At the PET-OMAD-S (machine-learned potential) level, theta-alumina (+1% uniaxial strain along [010], other dimensions held) (remark: without LO-TO splitting) shows a highest zone-center phonon frequency of 806 cm⁻¹. When unstrained Al2O3 (corundum, R-3c) is measured, the highest zone-centre phonon is 751 cm⁻¹ (ceramic, Raman backscattering).
According to PET-OMAD-S (machine-learned potential), Sn5Sb in Cm has a lowest optical phonon at the zone centre (negative if imaginary) of 33.89 cm⁻¹.
According to PBE+D3(BJ), trigonal Si3C2Ge in P3m1 has a density of states within about 0.2 eV of the Fermi level of 0.256 states/eV per atom.
According to r²SCAN, Fe4Co5Ni in P4/mmm (+1.5% uniaxial strain along [100]) has a net magnetic moment of 2.12 μB per atom.
At the PBE level, tetragonal CdZn4S5 in I-4m2 (remark: without LO-TO splitting) shows a highest zone-center phonon frequency of 334 cm⁻¹.
According to PBEsol, cubic bismuth trifluoride (started as P-43m) (remark: doubtful) has a mean distance to the nearest neighbour of 2.465 Å and a shortest distance from Bi to another atom of 2.465 Å.
According to PBE, tetragonal GeScSbTe4 in I-4m2 (-0.75% uniaxial strain along [001]) has a mean transverse strain of 0.067 %.
At the SevenNet-0 (machine-learned potential) level, tetragonal LaYAl2O6 in P4/mmm shows a volume of 10.7 Å³ per atom.
According to PBE, monoclinic InGa3O6 in Cm (+2.4% uniaxial strain along [001], other dimensions held) (remark: doubtful: the differences between the cells may be largely numerical noise or rounding) has a mean electron effective mass of 0.19 electron masses.
According to MACE-MPA-0 (machine-learned potential), NaCl-type cesium iodide (+3% biaxial strain in the (001) plane, other dimensions held) has an energy relative to the unstrained cell of 8.779 meV/atom and a mean in-plane stress, positive in tension of 0.763 GPa.
According to r²SCAN, hexagonal InB2N3 in P63/mmc has a density of states within about 0.4 eV of the Fermi level of 0.107 states/eV per atom.
According to r²SCAN, monoclinic LaScBr4Cl2 in Pm has a mean electron effective mass of 1.99 electron masses.
At the PBE level, MgHgZn3Te5 in R3m shows a volume of 31.9 Å³ per atom.
At the HSE06 level, monoclinic CuMnO2 (+5.4% shear strain between [001] and [010]) (remark: not the ground state) shows a net magnetic moment of 1.00 μB per atom.
At the LDA level, monoclinic SbVBr8 in P2 (remark: doubtful: it includes the strain energy of another functional's geometry) shows a formation energy of -0.94 eV per atom.
According to PBEsol, cubic Mo6AlIn in Pm-3 has a density of states within about 0.2 eV of the Fermi level of 0.510 states/eV per atom.
At the PBE level, orthorhombic Pb2HfZrO6 in Amm2 (at 12 GPa) shows a lattice constant a of 8.121 Å, a lattice constant b of 5.783 Å, a lattice constant c of 5.827 Å, a density of 9.469 g/cm³, a mean distance to the nearest neighbour of 2.088 Å and a mean distance from the Pb site to its 12 nearest neighbours of 2.908 Å.
According to PBE, orthorhombic HfZr3O8 in Pmmm (at 9 GPa) has a longest distance from O to its first shell of neighbours of 2.185 Å and a change in volume of -3.403 %.
At the PBE+rVV10L level, a two-dimensional crystal of Hf3TaS6Se2 (+3% biaxial strain in its plane) shows a density of states within about 0.2 eV of the Fermi level of 0.344 states/eV per atom.
According to LDA, trigonal Hf3Ta2S6Se4 in P3m1 (+2.4% biaxial strain in the (0001) plane) has a density of states within about 0.4 eV of the Fermi level of 0.322 states/eV per atom.
At the PBEsol level, TiTaN2 in P3m1 (+0.8% biaxial strain in the (0001) plane) shows a density of states within about 0.2 eV of the Fermi level of 0.680 states/eV per atom, a mean Fermi velocity of 2.844 10⁵ m/s, an energy relative to the unstrained cell of 0.913 meV/atom and a mean in-plane stress, positive in tension of 1.992 GPa.
At the PBEsol level, trigonal Cd6S3SeTe2 in P3m1 shows a volume of 28.3 Å³ per atom.
At the PBEsol level, orthorhombic Nb2CN in Pmmn (-2% uniaxial strain along [001]) shows a lattice constant a of 3.158 Å, a lattice constant b of 4.402 Å, a lattice constant c of 6.149 Å, a density of 8.229 g/cm³, a mean distance to the nearest neighbour of 2.179 Å and a shortest distance from Nb to its first shell of neighbours of 2.170 Å.
At the PET-MAD-S 1.6 (machine-learned potential) level, tetragonal HfZrSi2S8 in P422 shows a lowest optical phonon at the zone centre (negative if imaginary) of 87.51 cm⁻¹.